Ba₂ClP (R3̄m), under uniaxial strain of +4.5% in the [11̄00] direction | DFT (LDA) | E_strained − E_unstrained: 9.542 meV atom⁻¹ | uniaxial stress (tension positive): 2.173 GPa
ordered CdS₀.₅Se₀.₅ (P6̄m2), biaxially strained by +2.4% in the (0001) plane, cell otherwise fixed | DFT (PBEsol) | calculated energy gap: 0.00 eV
CuAlAsCl (R3m), +1.2% biaxial strain in the (0001) plane | HSE03 | calculated energy gap: 2.15 eV
gamma-NOTa | DFT (PBEsol) | atomic volume: 13.4 Å3/atom [observed: volume = 13.51 Å³/atom (diffraction)]
ordered W₀.₂₅Mo₀.₇₅N (P3̄m1), +1.5% (0001) biaxial strain | PW91 | DOS near EF (about ±0.2 eV): 0.395 states/eV per atom
BaSr2Pb3O9 (P4/mmm) | DFT (r2SCAN) | atomic volume: 15.4 Å3/atom
ordered Mg₀.₅Zn₀.₅Se (R3m) | TASK | hole effective mass (harmonic mean over directions): 0.458 m_e
InS (F-43m) | r²SCAN+rVV10 (remark: doubtful: it includes the strain energy of another functional's geometry) | energy difference ΔE with respect to the P63/mmc phase: 396.5 meV atom⁻¹